With optB88-vdW, we obtain for Ag₄YZr (Cmmm) (remark: doubtful: it includes the strain energy of another functional's geometry) a ΔE_f of -0.2 eV/atom.
With r2SCAN+rVV10, we obtain for SSeSn (P2₁/m) a cell volume per atom of 25 Å³ per atom.
Calculations on AlO₈ScTa₂ (P2/m) with r2SCAN+rVV10 yield a cell volume per atom of 11 Å³ per atom.
Calculations on lithium indium sulfide (P3m1) with AM05 yield a ΔE_f of -0.9 eV/atom.
Calculations on ordered YSc₀.₅In₀.₅N₂ (Cmmm) with r2SCAN yield a hole effective mass (harmonic mean over directions) of 0.419 m₀.
With r2SCAN, we obtain for LiYPtSn (F-43m) (remark: doubtful) an electron effective mass m* of 1.12 m₀.
With r2SCAN, we obtain for cubic indium(III) phosphide (F4̄3m) (+1.6% uniaxial strain along [110]) a cell volume per atom of 26 Å³ per atom. When unstrained InP (F-43m) is measured, the volume is 25.03 Å³/atom (diffraction).
With OFR2, we obtain for ordered Mg₀.₅Cd₀.₅S (Cm) a cell volume per atom of 24 Å³ per atom.
With r2SCAN, we obtain for AuCdGaTe₃ (Cm) a ΔE_f of -0.3 eV/atom.
With r2SCAN+D3(BJ), we obtain for Cd₂InKS₂Se₂ (Fmm2) an orientationally averaged electronic relative permittivity ε_r,∞ of 5.408 and a long-wavelength index of refraction (isotropic average) of 2.325.
With optB88-vdW, we obtain for AuCu₂In₂Sb (R3̄m) (remark: doubtful: it includes the strain energy of another functional's geometry) a ΔE_f of 0.0 eV/atom.
With r2SCAN, we obtain for CNbRuV (P6̄m2) a cell volume per atom of 13 Å³ per atom.
With PET-OMat-S+D3(BJ) (machine-learned potential), we obtain for CdHgZn2Te4 (P-42m) a softest optical mode frequency at q = 0 (negative if unstable) of 21.10 cm-1, an average κ_L at 300 K of 2.051 W/m·K, a κ_L (⊥ c, 300 K) of 2.146 W/m·K, a lattice contribution to the c-axis thermal conductivity at 300 K of 1.861 W/m·K and a direction-averaged lattice contribution to the thermal conductivity at 300 K with every element isotopically pure of 2.072 W/m·K.
With rVV10, we obtain for SnSTe (P-6m2) a cell volume per atom of 28 Å³ per atom.
Calculations on AgCuS₄Tl₂ (I4̄2m) with r2SCAN (remark: without LO-TO splitting) yield a maximum zone-center phonon frequency (no LO-TO splitting) of 291 cm-1.
With vdW-DF3-opt1, we obtain for KInS (Cmcm) (remark: doubtful: it includes the strain energy of another functional's geometry) a ΔE_f of -0.9 eV/atom.